CaV2S3 (R-3c) was studied in DFT-r2SCAN, where its bulk modulus B_0 equals 78 GPa.
MnGe (P6/mmm) was studied in DFT-r2SCAN, where its bulk modulus B_0 equals 127 GPa. As measured, MnGe (cubic B20, P213) has a bulk modulus of 106 GPa (powder, neutron diffraction under pressure).
Within DFT-r2SCAN, Ni₄Pd₃Cu (P4/mmm) is found to have a bulk modulus B_0 of 193 GPa.
TiHg (P4/mmm) was studied in DFT-r2SCAN, where its bulk modulus B_0 equals 113 GPa.
LaTh₂Mn₃C₆ (Amm2) was studied in DFT-r2SCAN, where its bulk modulus B_0 equals 146 GPa.
MnCrVO₆ (Pc) was studied in r2SCAN+U, where its bulk modulus B_0 equals 205 GPa.
V₅CrGa₃N₃ (C2/m) was studied in DFT-r2SCAN, where its bulk modulus B_0 equals 156 GPa.
Within DFT-r2SCAN, CuBe₄Zn₃P₅ (Imm2) is found to have a bulk modulus B_0 of 90 GPa.